Calculated properties

At the PBEsol+SOC level, a 2D sheet of HfSe₄W (remark: doubtful) shows a density of states N(E) averaged over approximately E_F ± 0.2 eV of 0.497 states/eV per atom.
According to DFT-PBEsol, Zn3PSb (space group Pmm2) (+2.4% biaxial strain in the (001) plane) has a lattice parameter a of 4.045 Å, a cell parameter along the b axis of 4.269 Å, a c-axis length of 6.093 Å, a D_calc of 5.506 g/cm^3, a mean NN distance of 2.511 Å and a shortest Sb–X distance (X in the first shell) of 2.660 Å.
At the rigid-ion Morse (force field) level, Ba₂O₆SnTi (space group Fm3̄m) (remark: without LO-TO splitting) shows a maximum zone-center phonon frequency (no LO-TO splitting) of 797 1/cm.
At the PBE+D3 level, Br₄Na₂Zn (space group Pnma) (-0.8% biaxial strain in the (001) plane) shows a calculated band gap E_g of 3.80 eV.
At the DFT-r2SCAN level, ordered NiGe₀.₂₅Si₀.₇₅ (space group R3) (-3.6% biaxial strain in the (0001) plane) shows a volume of 11.2 A^3/atom.
According to WC, ordered AgAl₀.₅Ga₀.₅Se₂ (space group I4̄) has a reciprocal of the direction-averaged inverse hole effective mass of 0.237 m_e.
At the DFT-r2SCAN level, AlGa₂N₃ (space group Cm) (remark: doubtful: it includes the strain energy of another functional's geometry) shows an E_f of -0.93 eV/atom.
When Mo6PbS8 (R-3) is measured, the volume is 18.63 Å³/atom (diffraction). According to DFT-PBEsol, Mo₆PbS₈ (space group R3̄) has a volume of 18.2 A^3/atom.
At the DFT-r2SCAN level, IPSn (space group Cm) shows a volume of 32.1 A^3/atom.
According to PW91, ordered Hf₀.₂₅Zr₀.₇₅C (space group Pm3̄m) has a density of states N(E) averaged over approximately E_F ± 0.2 eV of 0.131 states/eV per atom.
According to DFT-PBE, Co₄F₃Li₃O₄ (space group I4/mmm) (+1% biaxial strain in the (001) plane) has a magnetization M of 0.85 μB per atom.
According to DFT-PBEsol, β-tin Ge (remark: doubtful) has an E − E(diamond structure) of 154.9 meV per atom.
According to DFT-PBEsol, BiInNi₄ (space group F4̄3m) has a volume of 14.3 A^3/atom.
According to PBE+D3, MgCd2Te3 (space group P3m1) has an E_f of -0.57 eV/atom.
According to GFN1-xTB (tight binding), Pb₃Se₄Sn (space group P4/mmm) (+2.4% uniaxial strain along [110]) has a strain energy per atom of 12.22 meV per atom and a uniaxial stress σ (positive in tension) of 6.263 GPa.
At the DFT-HSE06 level, BrClCoH₄O₂ (space group Cm) (spins alternating (010) planes) shows a calculated band gap E_g of 4.21 eV.
Experimentally, O3PbTi (P4mm) has an electronic permittivity of 7 (300 K) and a refractive index of 2.75 (tetragonal, at 589 nm). According to DFT-PBE, tetragonal O₃PbTi (space group P4mm) has a lowest ω_opt(Γ) (< 0 if imaginary) of 94.91 1/cm, a relative permittivity ε_r (electronic contribution, averaged over directions) of 6.149 and a long-wavelength index of refraction (isotropic average) of 2.480.
Experiment gives unstrained CaCl2 (Pnnm) a band gap of 10.5 eV (single crystal, XPS and quantum yield). According to revPBE, CaCl₂ (space group Fm3̄m) (+1.12% shear strain between [110] and [001]) has a calculated smallest direct gap of 5.307 eV.
At the PW91 level, ZrMoPtSe6 (space group R3) shows a density of states N(E) averaged over approximately E_F ± 0.2 eV of 0.429 states/eV per atom, a spin polarization ratio near the Fermi energy of 85.38 % and a highest spin magnetic moment among all atomic sites of 1.478 μ_B.
According to DFT-PBE, Pb4SSe3 (space group I4/mmm) (remark: doubtful: it includes the strain energy of another functional's geometry) has an energy per atom referenced to the Pmm2 atomic arrangement of 0.313 meV per atom.
According to DFT-HSE06, AlGaInP₃ (space group P3m1) has a calculated smallest direct gap of 1.855 eV.
According to DFT-r2SCAN, GaTe (space group R3m) (remark: doubtful: it includes the strain energy of another functional's geometry) has an energy relative to the P6̄m2 phase of -1.02 meV per atom.
According to GFN1-xTB (tight binding), MoNbSSe₃ (space group P3m1) (+3% biaxial strain in the (0001) plane, other dimensions held) has a Fermi-level density of states of 1.242 states/eV per atom, a strain energy per atom of 14.59 meV per atom and a ⟨σ_∥⟩ (tension positive) of 3.952 GPa.
According to DFT-r2SCAN, MgS (space group P3m1) (+2% biaxial strain in the (0001) plane, other dimensions held) has a strain energy per atom of 7.690 meV per atom and a ⟨σ_∥⟩ (tension positive) of 2.609 GPa.